Computed values

Within PBE, Sr5Rh10Ni4B10 (Fmmm) is found to have a unit-cell parameter a of 5.553 angstrom, a lattice constant b of 9.898 angstrom and a c of 28.56 angstrom. Within PBE, AlN (F-43m) (+1.6% biaxial strain in the (110) plane, other dimensions held) (remark: without LO-TO splitting) is found to have a highest phonon wavenumber at q = 0 (without LO–TO splitting) of 614 1/cm. Experimentally, AlN (F-43m) has a highest zone-centre phonon of 646 cm⁻¹ (film, infrared spectroscopic ellipsometry). A two-dimensional crystal of MoS2 (uniaxially strained by +3% along a shortest lattice vector, transverse dimensions unchanged) was studied in PBEsol, where its calculated smallest direct gap equals 1.672 eV. Within PBE, In2AlGaMg2O8 (Pm) (ε_[001] = +3%, uniaxial) is found to have a calculated VBM–CBM gap of 2.1 eV. W3VS4Te4 (Pm) was studied in r2SCAN+D3(BJ), where its D(E) averaged from about 0.4 eV below to about 0.4 eV above E_F equals 0.341 states/eV per atom. ZrWNi (Imma) (ferromagnetic (110) sheets with alternating magnetization) was studied in PBE, where its density equals 11.20 g/cm^3 and its mean nearest-neighbor separation equals 2.710 angstrom. Heusler Ni2MgSn was studied in PBEsol, where its C44 equals 88.47 GPa, its Poisson's ratio from the Hill-averaged bulk and shear moduli equals 0.319, its longitudinal wave speed c_L in a polycrystal equals 5.117 km/s, its polycrystalline shear wave velocity equals 2.638 km/s and its elastic Debye temperature θ_D equals 363.7 K. LuGa2AlO6 (Cm) (ε_biax = +3% in the (001) plane) was studied in PBE+D3(BJ), where its V/N equals 12 Å³ per atom. Er2DyCo3Al8 (Immm) was studied in PBE, where its ΔE_f equals -0.5 eV per atom. Within rev-vdW-DF2, Sn2AsBr (Amm2) (ε_[100] = +1.5%, uniaxial) is found to have a unit-cell parameter a of 4.319 angstrom, a lattice constant b of 4.311 angstrom, a c of 12.00 angstrom, a density of 5.831 g/cm^3, a mean nearest-neighbor separation of 2.850 angstrom and a minimum distance from As to its nearest neighbors of 2.637 angstrom. Within HSE06, LaYAl2O6 (I-42m) (-4.5% uniaxial strain along [001]) is found to have a calculated VBM–CBM gap of 5.5 eV. Ge3Si3N8 (Pm) was studied in PBE0@PBE, where its calculated smallest direct gap equals 5.664 eV. Within MACE-MPA-0 (machine-learned potential), Mg2AlTaO6 (Fm-3m) (remark: without LO-TO splitting) is found to have a highest phonon wavenumber at q = 0 (without LO–TO splitting) of 929 1/cm. Ti (P6/mmm) (+1.6% biaxial strain in the (11-20) plane, other dimensions held) was studied in EAM (force field) (remark: without LO-TO splitting), where its highest phonon wavenumber at q = 0 (without LO–TO splitting) equals 285 1/cm. Within PBEsol, CeMo2CSi2 (P4/mmm) (remark: doubtful) is found to have a D(E) averaged from about 0.2 eV below to about 0.2 eV above E_F of 0.786 states/eV per atom. Fe7PtPd6 (P4/mmm) was studied in PW91, where its D(E) averaged from about 0.4 eV below to about 0.4 eV above E_F equals 0.707 states/eV per atom, its spin polarization near the Fermi level equals -61.85 % and its max. atomic spin moment m_s equals 3.018 μB. PtCu2Al (P2/m) was studied in WC, where its calculated VBM–CBM gap equals 0.0 eV. Within PBEsol, Ge3Si5C4 (Pm) is found to have a D(E) averaged from about 0.4 eV below to about 0.4 eV above E_F of 0.177 states/eV per atom. Within r²SCAN, Lu4RuAuAg2 (R-3m) is found to have a calculated VBM–CBM gap of 0.0 eV. Within LDA, Zr4CN3 (Cmmm) is found to have a D(E) averaged from about 0.2 eV below to about 0.2 eV above E_F of 0.290 states/eV per atom. TaRu3 (R-3m) was studied in PET-OMat-S (machine-learned potential), where its V/N equals 15 Å³ per atom. Within SevenNet-l3i5 (machine-learned potential), alpha-MnS (at p = 6 GPa) (remark: not the ground state; without LO-TO splitting) is found to have a highest phonon wavenumber at q = 0 (without LO–TO splitting) of 249 1/cm. As measured, MnS (rock salt, Fm-3m) at ambient pressure has a highest zone-centre phonon of 185 cm⁻¹ (infrared reflectance). Within PBE, RbF (Fm-3m) (+2% axial strain along [110] at fixed cross-section) is found to have a calculated smallest direct gap of 5.524 eV. When unstrained RbF (Fm-3m) is measured, the band gap is 10.4 eV. Within r²SCAN, Cd3SnTe4 (P4/mmm) (in the unit cell of Pb3SnTe4) is found to have a mean nearest-neighbor separation of 3.181 angstrom and a mean Cd-site bond distance (CN = 6) of 3.239 angstrom. Within PBEsol, Sc4AlN5 (Immm) is found to have a unit-cell parameter a of 3.100 angstrom, a lattice constant b of 4.432 angstrom, a c of 15.48 angstrom, a density of 4.324 g/cm^3, a mean nearest-neighbor separation of 2.168 angstrom and a minimum distance from N to its nearest neighbors of 2.113 angstrom. Within PET-MAD-S 1.6 (machine-learned potential), CdSnSeTe (P4/mmm) is found to have a ΔE_f of -0.4 eV per atom. Within PET-OMAD-S (machine-learned potential), Ba3SrMo4O16 (P1) (+1.5% biaxial strain in the (010) plane) is found to have a V/N of 16 Å³ per atom. Within PBE+D3(BJ), TiSn3S4Se4 (P3m1) (ε_[0001] = +2%, uniaxial) is found to have a ΔE vs. the undeformed cell of 0.561 meV atom⁻¹ and an axial stress under uniaxial loading (tensile positive) of 0.585 GPa. Zr2NiZnAl2 (C2/m) (ε_biax = -3% in the (001) plane) was studied in PET-OMAD-S (machine-learned potential), where its V/N equals 16 Å³ per atom. Within PBEsol, GdRh3B (Pm-3m) (-3.6% uniaxial strain along [001]) is found to have a D(E) averaged from about 0.2 eV below to about 0.2 eV above E_F of 0.678 states/eV per atom, a spin polarization near the Fermi level of 0.28 %, a max. atomic spin moment m_s of 6.804 μB, a ΔE vs. the undeformed cell of 19.99 meV atom⁻¹ and an axial stress under uniaxial loading (tensile positive) of -12.56 GPa. InAlO3 (P63/mmc) (ε_biax = +0.5% in the (0001) plane) was studied in PBEsol, where its wavenumber of the lowest-lying optical phonon at the Brillouin zone centre (negative if imaginary) equals 91.46 1/cm, its average high-frequency dielectric constant equals 3.968, its isotropically averaged refractive index n(λ → ∞) equals 1.992 and its birefringence Δn (n_e − n_o) equals -0.053. Within PBE+D3(BJ), TaSbCl (P3m1) is found to have a mean magnitude of the group velocity on the Fermi surface of 5.461 10⁵ m/s.